Q: What does rev-vdW-DF2 give for Ge3Si13 [Cm]?
A: The calculated bandgap energy is 0.51 eV.

Q: What does r2SCAN give for CsLiCrO4 [F-43m]?
A: The VRH Poisson's ratio is 0.333, the longitudinal wave speed cL in a polycrystal is 4.295 km s⁻¹, the speed of sound (shear waves, polycrystal) is 2.147 km s⁻¹ and the θD from the mean sound velocity is 268.4 K.

Task: estimate the PET-MAD-S 1.6 (machine-learned potential) result for PdPtGe [Amm2].
Answer: shear modulus (VRH average) 29.08 GPa, Hill-averaged Young's modulus 82.40 GPa, VRH Poisson's ratio 0.417, longitudinal wave speed cL in a polycrystal 3.881 km s⁻¹, speed of sound (shear waves, polycrystal) 1.467 km s⁻¹ and θD from the mean sound velocity 199.5 K

Q: What does PBEsol give for orthorhombic TiZrPb2O6 [Pmm2, #25]?
A: The density ρ is 7.940 g/cm^3 and the average nearest-neighbor distance ⟨dNN⟩ is 2.036 Å.

Q: What does PBEsol give for monoclinic Ga2InAsSb2 [Cm, #8] ([100] axis strained uniaxially by +1.6%)?
A: The maximum first-shell Sb–neighbour separation r_max is 2.832 Å and the mean ε_trans is -0.355 %.

Q: What does PBE give for Heusler Rh2MnGe?
A: The density ρ is 9.868 g/cm^3, the average nearest-neighbor distance ⟨dNN⟩ is 2.631 Å, the unit-cell edge length a is 6.077 Å and the ⟨dNN⟩ (Rh site, 8-fold coordination) is 2.631 Å.
Experimentally, it has a = 5.993 Å (L21, 298 K).

Task: estimate the rev-vdW-DF2 result for NaLi7O4 [Cm].
Answer: V/N 9.1 Å³ per atom

Task: estimate the GW (G0W0 from LDA) result for BiTeCl [P63mc] (-0.8% biaxial strain in the (0001) plane).
Answer: calculated bandgap energy 1.85 eV
In the lab, unstrained BiTeCl (polar hexagonal layered, P63mc) shows a band gap of 0.7 eV (optical spectroscopy).

Q: What does GW (G0W0 from PBE) give for rhombohedral BiSbSTe2 [R3m, #160]?
A: The calculated Eg (direct) is 0.260 eV.

Q: What does rev-vdW-DF2 give for orthorhombic MoNb3S8 [Pmm2, #25] ([001] axis strained uniaxially by -1%)?
A: The V/N is 18.9 Å³ per atom.

Q: What does rev-vdW-DF2 give for trigonal Mo3WSeTe7 [P3m1, #156] ([11-20] axis strained uniaxially by -1.5%)?
A: The unit-cell edge length a is 3.500 Å, the unit cell dimension c is 27.97 Å, the density ρ is 8.154 g/cm^3, the average nearest-neighbor distance ⟨dNN⟩ is 2.696 Å, the shortest W nearest-neighbour distance is 2.725 Å and the maximum first-shell W–neighbour separation r_max is 2.736 Å.

Task: estimate the PBE result for orthorhombic Ni3La3P7 [Amm2, #38].
Answer: E_form -0.91 eV/atom

Task: estimate the PBEsol result for orthorhombic PbRb2O3 [Cmcm, #63] ([100] axis strained uniaxially by +1.6%).
Answer: strain-induced change in total energy 0.774 meV atom⁻¹ and tension-positive uniaxial stress 0.898 GPa

Task: estimate the PBE+D3(BJ) result for trigonal CuP2SbSe6 [P-31c, #163] ((11-20) in-plane biaxial strain of +1.6%) (remark: doubtful).
Answer: hole conductivity effective mass (directional harmonic mean) 0.417 m₀

Task: estimate the PBEsol result for hexagonal AlCo [P-6m2, #187].
Answer: unit-cell edge length a 2.704 Å, unit cell dimension c 3.755 Å, density ρ 5.999 g/cm^3 and average nearest-neighbor distance ⟨dNN⟩ 2.442 Å
When Co0.4989Al0.4989 (alloy, B2, Pm-3m) is measured, the density is 6000 kg/m³ (polycrystal).

Q: What does PBE give for hexagonal Mn2PI [P-6m2, #187] (remark: not the ground state)?
A: The N(E) within ~0.2 eV of EF is 0.743 states/eV per atom, the average electron speed at the Fermi level is 2.824 10⁵ m/s, the spin polarisation of the electronic states near the Fermi level is -4.22 % and the largest local spin magnetic moment μ_spin is 3.605 μ_B.